Computed values

PBE+D3(BJ) predicts that As2Te2S in R3m has a unit cell dimension a of 3.920 angstrom, a length of lattice vector c of 27.12 angstrom, a mass density of 6.033 g/cm³ and a nearest-neighbor distance averaged over all atoms of 2.730 angstrom.
MS2 predicts that cubic Na2O in Pn-3m (in the unit cell of Ag2O) has a theoretical min. direct gap of 0.870 eV.
PBE predicts that B2 TiPd has a formation energy per atom of -0.47 eV/atom.
LDA+SOC gives VSi in Cmmm (on the lattice of TiSi) a DOS within ~0.2 eV of EF of 1.032 states/eV per atom.
In the lab, unstrained Bi (R-3m) shows a volume of 35.38 Å³/atom (diffraction). PET-OMat-S (machine-learned potential) gives Bi-IV in Cmce (-0.5% isotropic strain within the (001) plane) a volume of 32.2 Å^3/atom.
Experiment gives FeS (α, iron-rich pyrrhotite) a formation enthalpy of -100 kJ/mol. MACE-MPA-0 (machine-learned potential) gives tetragonal FeS in P4/nmm (remark: doubtful: it includes the strain energy of another functional's geometry) a formation energy per atom of -0.50 eV/atom.
PBEsol gives cubic Mn3NCl3 in Pm-3m a formation energy per atom of -0.28 eV/atom.
PBE predicts that Mg3ZnSSe3 in R3m has a C33 of 85.26 GPa, a C44 of 16.54 GPa, a polycrystalline Poisson's ratio ν (Hill average) of 0.332, a longitudinal sound speed in the polycrystalline material of 4.723 km/s, a polycrystalline shear wave velocity of 2.369 km/s and a Debye temperature from elastic wave velocities of 270.1 K.
In the lab, BaMnO3 (P63/mmc) at ambient pressure shows a volume of 13.54 Å³/atom (diffraction). PBEsol predicts that 2H-BaMnO3 in P63/mmc (P = 3 GPa) (remark: not the ground state) has a volume of 13.1 Å^3/atom.
rev-vdW-DF2 gives W2Mo2SeTe7 in P3m1 (+1% biaxial strain in the (0001) plane) a unit cell dimension a of 3.552 angstrom, a length of lattice vector c of 27.83 angstrom, a mass density of 8.366 g/cm³, a nearest-neighbor distance averaged over all atoms of 2.716 angstrom, a distance from tungsten to the closest atom in its first coordination shell of 2.591 angstrom and a largest W–ligand distance in the first coordination shell of 2.752 angstrom.
PBE gives monoclinic ordered AlP0.5As0.25Sb0.25 in Cm (remark: doubtful) a me* of 0.32 mₑ.
When Au (Fm-3m) is measured, the volume is 16.96 Å³/atom (diffraction). MACE-MPA-0 (machine-learned potential) predicts that rhombohedral Au in R-3m has a volume of 18.1 Å^3/atom.
PBE+D3(BJ) gives SnZnO2 in P4mm a static εr of 13.0.
r2SCAN predicts that cubic VCoSi in F-43m (-2% isotropic strain within the (001) plane) has a harmonic mean of the directional hole effective masses of 0.675 mₑ.
Experimentally, BaTiO3 (tetragonal, P4mm) has a smallest direct gap of 3.13 eV (single crystal, 298 K, from k^2 extrapolation, optical absorption edge). GW (G₀W₀@PBE) gives BaTiO3 in Amm2 a theoretical min. direct gap of 4.392 eV.
HSE06@PBE predicts that NaZnP in P4/nmm (+1.5% uniaxial strain along [001]) has a theoretical VBM–CBM gap of 1.78 eV.
PBE predicts that rhombohedral ordered EuTe0.5Se0.5 in R-3m has a volume of 31.4 Å^3/atom.
SevenNet-0+D3(BJ) (machine-learned potential) predicts that cubic perovskite NaTaO3 (uniaxially strained by -1.5% along [001]) (remark: without LO-TO splitting) has a highest Γ-point phonon frequency of 628 1/cm.
Experimentally, Ti0.5Si0.5O2 (alloy) has a static permittivity of 23 (sol-gel film calcined at 600 C, 0.5 kHz to 13 MHz, approximate). PBEsol predicts that TiSiO4 in Cmmm (-2.25% biaxial strain in the (010) plane) (remark: doubtful) has a static εr of 40.4.
When GaAlO3 (alloy, R-3c) is measured, the band gap is 6.45 eV (film, XPS energy-loss onset). GLLB-SC predicts that GaAlO3 in R3c (-0.8% biaxial strain in the (0001) plane) has a theoretical VBM–CBM gap of 6.18 eV.
PET-OMat-S (machine-learned potential) gives trigonal Ba2CrMnO6 in P-3m1 (+1% isotropic strain within the (0001) plane) a volume of 14.7 Å^3/atom.
HSE06 gives CdZnS2 in P-4m2 a theoretical VBM–CBM gap of 2.47 eV.
PBEsol gives rhombohedral Sb3Al2N2P3 in R3m (P = 2.5 GPa) a theoretical VBM–CBM gap of 0.00 eV.
WC gives rhombohedral KCrS2 in R-3m (ferromagnetic (10-10) planes stacked antiferromagnetically) a magnetic moment of 0.00 μB per atom.
Experiment gives SiO2 (amorphous) an electron mass of 0.5 m_e (film, tunnelling effective mass, thermally grown thin oxide, Fowler-Nordheim tunnelling). PBE predicts that hexagonal SiO2 in P6322 (-1.2% isotropic strain within the (0001) plane) has a me* of 0.56 mₑ.
PBE predicts that monoclinic Ta2O5 in Cm ([001] axis strained by +1.6%, remaining dimensions unchanged) has a nearest-neighbor distance averaged over all atoms of 1.953 angstrom, a distance from tantalum to the closest atom in its first coordination shell of 1.871 angstrom and a largest Ta–ligand distance in the first coordination shell of 2.302 angstrom.
CHGNet 0.3.0 (machine-learned potential) predicts that rhombohedral Th2Co17 (uniaxially strained by +3% along [11-20]) has a volume of 13.0 Å^3/atom.
PBE0@PBE gives tetragonal CdZrO2Br2 in P4mm a theoretical VBM–CBM gap of 3.78 eV.
LDA (VWN) gives HfGe2 in Cmcm (+1% biaxial strain in the (001) plane) a DOS within ~0.2 eV of EF of 0.281 states/eV per atom.
PET-MAD-S 1.6 (machine-learned potential) gives rhombohedral In4Au3P7 in R3m a volume of 23.5 Å^3/atom.
PBEsol predicts that Ti2IrPtSi4 in Pm has a distance from iridium to the closest atom in its first coordination shell of 2.397 angstrom and a largest Ir–ligand distance in the first coordination shell of 2.577 angstrom.
rev-vdW-DF2 predicts that rhombohedral InGa2N3 in R3 (+2.4% isotropic strain within the (0001) plane) has a theoretical min. direct gap of 0.515 eV.